{"formula": "CaB2O4", "sg": "Pbcn", "experimental value": "volume 10.98 Å³/atom (diffraction)", "xc": "r2SCAN+rVV10", "volume per atom [Å³/atom]": 11}
{"formula": "Heusler Pd2TiSn", "sg": "Fm-3m", "case": "(111) surface", "xc": "r²SCAN", "surface energy σ [J m⁻²]": 1.4}
{"formula": "CaAgPO4", "sg": "Cmcm", "xc": "HSE", "calculated band gap [eV]": 3.8}
{"formula": "Sn₅Se₆", "sg": "C2/m", "xc": "r2SCAN+rVV10", "formation energy [eV per atom]": -0.4}
{"formula": "WRuB₄", "sg": "P-6m2", "xc": "r²SCAN", "elastic shear modulus [GPa]": 223, "modulus of elasticity in tension [GPa]": 540}
{"formula": "Mg₂Al₂Se₅", "sg": "P-3m1", "case": "element: Se", "xc": "r2SCAN+rVV10", "E_f(V_Se) at the surface [eV]": 4.37}
{"formula": "CrMnFe₁₄Co₆Al₂", "sg": "Pmm2", "xc": "r²SCAN", "remark": "the magnetic order is undecided", "total magnetic moment per atom [μB/atom]": 2.0}
{"formula": "ordered MgTe₀.₂Se₀.₄S₀.₄", "sg": "I-4m2", "xc": "r2SCAN+rVV10", "total magnetic moment per atom [μB/atom]": 0.0}
{"formula": "V₄Ru₂Pt₃", "sg": "I4/mmm", "xc": "r²SCAN", "total magnetic moment per atom [μB/atom]": 0.0}
{"formula": "Al₂GeTe₂", "sg": "P3m1", "xc": "r2SCAN+rVV10", "K_0 [GPa]": 29}
{"formula": "SrLaAsTe", "sg": "R3m", "xc": "HSE06+D3", "total magnetic moment per atom [μB/atom]": 0.0}
{"formula": "MnNiRh₂Ga₂", "sg": "Immm", "xc": "r²SCAN", "volume per atom [Å³/atom]": 13}
{"formula": "K₂TaVN₄", "sg": "Pbca", "xc": "r²SCAN", "ρ [g/cm³]": 4.48, "energy relative to competing phases [meV per atom]": 4, "atomisation energy per atom [eV per atom]": 5.22}
{"formula": "vanadium monosulfide (VS)", "sg": "P2₁/m", "xc": "r2SCANh", "largest site-resolved magnetic moment [μ_B]": 2.46, "spontaneous magnetization [T]": 0.00, "E(lowest non-FM order) − E(FM) [meV per magnetic atom]": -168}
{"formula": "Ba3Si4", "sg": "Cmcm", "experimental value": "Ba3Si4 (P42/mnm): formation enthalpy -0.525 eV per atom (give or take 0.032, by Knudsen effusion)", "xc": "r²SCAN", "formation energy [eV per atom]": -0.5}
{"formula": "Li5Bi4S9", "sg": "I4/mmm", "xc": "r2SCAN+rVV10", "formation energy [eV per atom]": -0.8}
{"formula": "magnesium pyrosulfate (MgS₂O₇)", "sg": "P-1", "xc": "NEVPT2", "Ni(II) ³T2 crystal-field band energy [eV]": 0.87, "position of the ³A_2(³F) → ³T_1(³F) band of Ni²⁺ [eV]": 1.50, "E(³T_1(P)) of Ni²⁺ [eV]": 3.17}
{"formula": "Cs₂Ba₄CuZn₄Ge₅Si₂₄", "sg": "I-4", "xc": "r²SCAN", "formation energy [eV per atom]": -0.2}
{"formula": "BaSiTeSe₂", "sg": "Pnma", "xc": "HSE", "calculated smallest direct gap [eV]": 2.26, "calculated band gap with SOC [eV]": 2.06}
{"formula": "NbVO₅", "sg": "Pnma", "xc": "r2SCAN+rVV10", "volume per atom [Å³/atom]": 16}
{"formula": "Mn₂Co₃Si₈", "sg": "P4/mmm", "xc": "r²SCAN", "total magnetic moment per atom [μB/atom]": 0.0}
{"formula": "CsRbTe2", "sg": "Pmc21", "xc": "G0W0@r2SCAN (with r2SCAN's spin-orbit coupling added)", "smallest direct bandgap in single-shot GW (G₀W₀) with spin–orbit effects [eV]": 2.44, "calculated E_g,dir − E_g (G0W0+SOC) [eV]": 0.09}
{"formula": "NbNi₆Ga", "sg": "Pm-3m", "xc": "r²SCAN", "ρ [g/cm³]": 9.26, "atomisation energy per atom [eV per atom]": 4.94, "density of states at the Fermi level [per eV per atom]": 0.152}
{"formula": "ScHf₂N", "sg": "R-3m", "case": "dilute limit of O doping", "xc": "r²SCAN", "ΔH_sol(O on N site) [eV]": -7.58, "enthalpy of solution of O substituting for N at the solubility limit [eV]": -0.57, "misfit volume of substitutional oxygen on the nitrogen sublattice [Å3]": -2.3}